Formula, Symmetry, System, Theory, Remark, Result, measured
Si3C2Ge, P3m1, -, TPSS, -, density of states N(E) averaged over approximately E_F ± 0.4 eV 0.221 states/eV per atom, -
WMo3S8, P-6m2, -, DFT (LDA), -, calculated smallest direct gap 1.584 eV, -
Ta2Nb2C3Si, R3m, -0.75% uniaxial deformation along [0001], DFT-r2SCAN, -, density of states N(E) averaged over approximately E_F ± 0.2 eV 0.515 states/eV per atom, -
Fe2Ni, C2/m, -1% biaxial strain in the (001) plane, MACE-MPA-0 (machine-learned potential), -, E_strained − E_unstrained 1.174 meV per atom; mean in-plane stress σ_∥ (positive = tensile) -1.675 GPa, -
Bi2FeAlO6, R3, -, PET-OMat-S (machine-learned potential), not the ground state, V/N 12.1 A^3/atom, -
ZrHfN2, P4/mmm, -, DFT-r2SCAN, -, formation energy -1.91 eV per atom, -
MgZnO2, P3m1, +1% biaxial strain in the (10-10) plane, DFT-PBE, -, frequency of the lowest Γ-point optical mode (negative values denote imaginary frequencies) 128.4 1/cm; average high-frequency dielectric constant 3.781; static refractive index n(0) averaged over directions 1.945, -
mercury(II) telluride (HgTe), F-43m, "+3% shear, axes [110] and [001]", DFT-PBEsol, -, average nearest-neighbor distance ⟨d_NN⟩ 2.814 Å; d_min(Te–first shell) 2.814 Å; longest Te–X distance (X = first-shell neighbor) 2.824 Å, -
InGa3As2Sb2, Cmm2, -, SevenNet-0 (machine-learned potential), -, frequency of the lowest Γ-point optical mode (negative values denote imaginary frequencies) 57.12 1/cm, -
Ir3In, Pm-3m, -, rev-vdW-DF2, doubtful, avg. Fermi velocity v_F 3.152 10⁵ m/s, -
Pt6Ge2Si, P-62m, +1% uniaxial deformation along [1-100], DFT (LDA), -, V/N 14.7 A^3/atom, -
InGaTe2, -, 2D form, HSE06@PBE, doubtful, E_vac − E_CBM 3.81 eV, -
Ga4TeSeS2, P3m1, +2% uniaxial deformation along [1-100], PET-OMAD-S+D3(BJ) (machine-learned potential), without LO-TO splitting, maximum zone-center phonon frequency (no LO-TO splitting) 331 1/cm, -
PdCoSi2, P2_1/m, -, DFT (LDA), -, V/N 12.7 A^3/atom, -
Zn2SSe, P-4m2, -1.5% biaxial strain in the (100) plane, DFT-PBEsol, -, total (electronic + ionic) dielectric constant 9.5, -
RuCoPtIr, P4mm, -, DFT-PBEsol, -, V/N 13.3 A^3/atom, -
LiTaF3, P6_3/mmc, -, DFT-PBEsol, -, bulk modulus K 54 GPa, -
PdAuSn4Sb4, C222, +2.4% uniaxial deformation along [010], DFT-PBEsol, -, longest Au–X distance (X = first-shell neighbor) 2.916 Å; average lateral strain -0.684 %, -
rutile-type zirconium(IV) oxide, P4_2/mnm, -, GW (G0W0@PBE), -, calculated band-gap energy 5.17 eV, ZrO2 (P21/c): band gap = 5.5 eV
GeSiO4, I4_1/amd, -, DFT-PBEsol, -, CBM effective mass 0.27 m₀, -
NiAs-type chromium monoantimonide, -, under 10 GPa pressure, DFT (LDA), doubtful, avg. Fermi velocity v_F 2.976 10⁵ m/s, -
CoRhPdSn, F-43m, under 15 GPa pressure, DFT-PBEsol, -, V/N 13.8 A^3/atom, -
ZrGeSi2O8, C2, -, GLLB-SC, doubtful, orientationally averaged effective hole mass (harmonic average) 3.584 m₀, -
Sn2ScTaO6, Fm-3m, under 20 GPa pressure, DFT-HSE06, -, calculated band-gap energy 2.65 eV, -
Ge2VSbS5, P3m1, -, r2SCAN+rVV10, -, magnetic moment per atom 0.22 μ_B/atom, -
Fe2CoPt3Ni2, Pmm2, "+4.5% shear, axes [001] and [010]", MACE-MPA-0 (machine-learned potential), -, E_strained − E_unstrained 10.10 meV per atom; stress in shear 5.427 GPa, -
YScAlN3, P3m1, -, DFT-PBE, -, bulk modulus K 190 GPa, -
InGaAl2P4, P3m1, (0001) in-plane biaxial strain of +1.5%, DFT-PBEsol, -, unit cell dimension a 3.980 Å; unit-cell edge length c 12.84 Å; mass density 3.416 g/cm³; average nearest-neighbor distance ⟨d_NN⟩ 2.393 Å; d_min(Al–first shell) 2.364 Å; longest Al–X distance (X = first-shell neighbor) 2.413 Å, -
Zr4SiGe3, Pmm2, -, DFT-PBEsol, -, mass density 6.145 g/cm³; average nearest-neighbor distance ⟨d_NN⟩ 2.742 Å; unit cell dimension a 3.749 Å; b-axis length 6.794 Å; unit-cell edge length c 6.480 Å; mean bond length between the Zr site and its 10 nearest neighbours 3.074 Å, -
InBAsP, R3m, -, DFT-PBE, -, formation energy 0.30 eV per atom, -
MnTe, Cmc21, -, HSEsol, -, maximum local spin moment 4.390 μB, "MnTe (NiAs type, P63/mmc): ordered moment = 5 μB (for Mn)"
Ti2N2O, Imm2, with the lattice vectors of Ge2N2O, DFT-PBEsol, -, mean bond length between the Ti site and its 4 nearest neighbours 1.854 Å, -